Computed values

r2SCAN+rVV10 run on Ag2HgSiSe3S [Pmn2_1, #31] finished: average volume per atom = 24.4 Å³ per atom
r2SCAN+U run on Er8Mn3Mo5O28 [C2] finished: average volume per atom = 12.1 Å³ per atom
r²SCAN run on CrTe8Se7O32 [P1] finished: average volume per atom = 15.7 Å³ per atom
r²SCAN run on Ni7RhSi8 [P-1, #2] finished: average volume per atom = 12.2 Å³ per atom
r2SCAN+rVV10 run on BiSnTe3 [P-31m, #162] finished: average volume per atom = 36.3 Å³ per atom
r2SCAN+rVV10 run on C6O3N6 [P6_3/m, #176] finished: average volume per atom = 13.7 Å³ per atom
r2SCAN+D4 run on NbTe5 [P21/m] finished: average volume per atom = 32.7 Å³ per atom
r²SCAN run on Mn4Co11Ge5 [R-3m, #166] finished: average volume per atom = 11.5 Å³ per atom
r²SCAN run on CsSnSe3 [P-1] finished: average volume per atom = 36.4 Å³ per atom
r2SCAN+rVV10 run on Sr4GaSb [Pmn21] finished: average volume per atom = 36.2 Å³ per atom
r2SCANh run on Pb16MnTi15O48 [Fm-3m] finished: average volume per atom = 12.2 Å³ per atom
r2SCAN+rVV10 run on Cu2PdTe6 [P-31m, #162] finished: average volume per atom = 23.7 Å³ per atom
r²SCAN run on Sc3VN4 [Cmmm, #65] finished: average volume per atom = 10.7 Å³ per atom
r²SCAN run on ScHfRu2 [Fm-3m, #225] finished: average volume per atom = 16.5 Å³ per atom
r2SCAN+rVV10 run on bismuth orthoborate (BiBO3) [P2_1/c, #14] finished: average volume per atom = 12.9 Å³ per atom [experiment: volume 13.07 Å³/atom (diffraction)]
r²SCAN run on Ni2Zn3Si [Fd-3m, #227] finished: average volume per atom = 12.4 Å³ per atom
r2SCAN+rVV10 run on Li3Mg2SbO6 [C2/m, #12] finished: average volume per atom = 9.4 Å³ per atom
r2SCAN+rVV10 run on Sr3ZnSe4 [P-43m, #215] finished: average volume per atom = 35.5 Å³ per atom
r²SCAN run on Na2Pt3Sb [R-3m, #166] finished: average volume per atom = 18.9 Å³ per atom
r²SCAN run on stannite Cu2BeSnS4 finished: average volume per atom = 18.3 Å³ per atom
r²SCAN run on Ho3GaS6 [Cmc2_1, #36] finished: average volume per atom = 22.5 Å³ per atom
r²SCAN run on Ce4Ni3Ga [Pmm2] finished: average volume per atom = 22.1 Å³ per atom
r2SCAN+U run on Sr2VO3 [P-3m1, #164] finished: average volume per atom = 14.3 Å³ per atom
r²SCAN run on LiRh2Al [Fm-3m, #225] finished: average volume per atom = 12.7 Å³ per atom